Computed values

Calculations on C12H8AuN5O3 (C2) (-1.5% biaxial strain in the (001) plane) with MGGAC yield a computed smallest valence-to-conduction band gap at the same k-point of 1.524 eV.

With HSEsol, we obtain for NiPS3 (C2/m) (+3% uniaxial strain along [100]) a computed smallest valence-to-conduction band gap at the same k-point of 2.802 eV and a highest spin magnetic moment among all atomic sites of 1.486 μ_B. Experiment gives unstrained NiPS3 (C2/m) a band gap of 1.6 eV. Experiment gives unstrained NiPS3 (monoclinic layered honeycomb, C2/m) an ordered moment of 1.05 μB (for Ni, quoted from earlier experiment).

Calculations on monoclinic C22H14N2 (P21/c, No. 14) (at p = 2 GPa) with BEEF-vdW yield a computed smallest valence-to-conduction band gap at the same k-point of 2.133 eV.

With PBEsol, we obtain for rhombohedral SnAl2SrO6 (R32, No. 155) a computed smallest valence-to-conduction band gap at the same k-point of 0.781 eV.

Calculations on NbSeSH (R3m) (-3% uniaxial strain along [11-20]) with TM yield a computed smallest valence-to-conduction band gap at the same k-point of 2.230 eV.

Calculations on monoclinic C2H3AuClN (P21/m, No. 11) (at p = 1 GPa) with LDA yield a computed smallest valence-to-conduction band gap at the same k-point of 3.756 eV.

Calculations on orthorhombic B3P2As (Pmm2, No. 25) (at p = 4 GPa) with HSE06 yield a computed smallest valence-to-conduction band gap at the same k-point of 2.040 eV.

Calculations on rhombohedral Hg4Mg3STe6 (R3m, No. 160) with HSE06 yield a computed smallest valence-to-conduction band gap at the same k-point of 0.877 eV.

With optB88-vdW, we obtain for monoclinic PdSe2 (P21/c, No. 14) (remark: doubtful: the gap is so narrow that the bands may be crossed or inverted) a computed smallest valence-to-conduction band gap at the same k-point of 0.415 eV.

Calculations on SiO2 (Ama2) (at 16 GPa) with PBEsol yield a computed smallest valence-to-conduction band gap at the same k-point of 6.189 eV. In experiments on SiO2 (P42/mnm) at ambient pressure, the optical gap is 8.75 eV (single crystal, 290 K, optical absorption threshold).

With HSEsol, we obtain for triclinic RbKSe2O8F2 (P1, No. 1) ((010) in-plane biaxial strain of -2%) a computed smallest valence-to-conduction band gap at the same k-point of 5.200 eV.

With PBEsol, we obtain for rhombohedral HgFr4P2 (R-3m, No. 166) a computed smallest valence-to-conduction band gap at the same k-point of 0.700 eV.

Calculations on tetragonal Al2SSe2 (I41md, No. 109) (at p = 2 GPa) with r²SCAN yield a computed smallest valence-to-conduction band gap at the same k-point of 2.978 eV.

Calculations on orthorhombic Ga2Ba2O5 (Imma, No. 74) with LDA yield a computed smallest valence-to-conduction band gap at the same k-point of 1.022 eV.

With r2SCANh, we obtain for monoclinic CH2Br2 (C2/c, No. 15) a computed smallest valence-to-conduction band gap at the same k-point of 5.321 eV.

With HSE06, we obtain for monoclinic Ti3SrO7 (P21/m, No. 11) (uniaxial [100] strain of +2%, laterally clamped) a computed smallest valence-to-conduction band gap at the same k-point of 4.376 eV.

With PBEsol, we obtain for hexagonal Pb5Se4Te (P63/mmc, No. 194) a computed smallest valence-to-conduction band gap at the same k-point of 0.811 eV.

Calculations on orthorhombic MgGeS3 (Pnma, No. 62) with r²SCAN yield a computed smallest valence-to-conduction band gap at the same k-point of 0.687 eV.

Calculations on monoclinic GaSc5N6 (C2/m, No. 12) ((001) in-plane biaxial strain of +2%) with PBEsol yield a computed smallest valence-to-conduction band gap at the same k-point of 1.251 eV.

Calculations on trigonal Sn2S3Se (P3m1, No. 156) with r2SCAN+D3(BJ) yield a computed smallest valence-to-conduction band gap at the same k-point of 1.471 eV.

With HSE06, we obtain for tetragonal Mg2Sn2PbTe5 (I4mm, No. 107) a computed smallest valence-to-conduction band gap at the same k-point of 0.877 eV.

Calculations on trigonal Al6NP4As (P3m1, No. 156) with evGW0@r2SCAN yield a computed smallest valence-to-conduction band gap at the same k-point of 1.363 eV.

Calculations on wolframite-type GaTaO4 (P2/c) (-2% biaxial strain in the (010) plane) with DD-RSH-CAM yield a computed smallest valence-to-conduction band gap at the same k-point of 6.824 eV.

With rSCAN, we obtain for α-Ga2O3 (+2.25% [0001]/[11-20] shear strain) a computed smallest valence-to-conduction band gap at the same k-point of 3.736 eV. Experiment gives unstrained Ga2O3 (α (corundum), R-3c) a smallest direct gap of 5.3 eV.

Calculations on trigonal Ge3SeTe2 (P-3m1, No. 164) with PBEsol yield a computed smallest valence-to-conduction band gap at the same k-point of 0.214 eV.

Calculations on rhombohedral In2ZnSe4 (R3m, No. 160) ((0001) in-plane biaxial strain of +2%) with HSE06+D3 yield a computed smallest valence-to-conduction band gap at the same k-point of 0.767 eV, an E_strained − E_unstrained of 6.777 meV/atom and an average of the two in-plane principal stresses (tension taken as positive) of 2.088 GPa. Experiment gives unstrained In2ZnSe4 (phase not stated) a smallest direct gap of 2.0 eV.

With rVV10, we obtain for C7BrF4N (Pna21) (at 2 GPa) a computed smallest valence-to-conduction band gap at the same k-point of 2.884 eV.

Calculations on orthorhombic CH4N2Se (Pmc21, No. 26) (at p = 2 GPa) with HSE06+D3 yield a computed smallest valence-to-conduction band gap at the same k-point of 3.867 eV.

With mBEEF, we obtain for orthorhombic Ag2GeSiTe4 (Fmm2, No. 42) (+2% axial strain in the [001] direction) a computed smallest valence-to-conduction band gap at the same k-point of 0.303 eV.

With r²SCAN, we obtain for monoclinic HfCu2Te3 (C2/m, No. 12) (-1.2% axial strain in the [100] direction) a computed smallest valence-to-conduction band gap at the same k-point of 0.450 eV.

Calculations on rhombohedral ZnPb3S4 (R-3m, No. 166) with r2SCAN+SOC (remark: doubtful: the gap is so narrow that the bands may be crossed or inverted) yield a computed smallest valence-to-conduction band gap at the same k-point of 0.421 eV.

Calculations on ZrPt4S4Se6 (P3m1) with HSE06+D3(BJ) (remark: doubtful: the gap is so narrow that the bands may be crossed or inverted) yield a computed smallest valence-to-conduction band gap at the same k-point of 0.954 eV.